DFT results

In the lab, Mg0.25Zn0.75S (alloy, P63mc) shows a band gap of 3.95 eV (film, 300 K, optical transmission). We ran LDA on ordered Mg0.25Zn0.75S (space group Pmm2) (+1% biaxial strain parallel to (001)) and found that its calculated smallest direct gap is 2.417 eV. When Zn2SnGeO6 (space group R3) is calculated with B3LYP, the calculated smallest direct gap is 3.248 eV.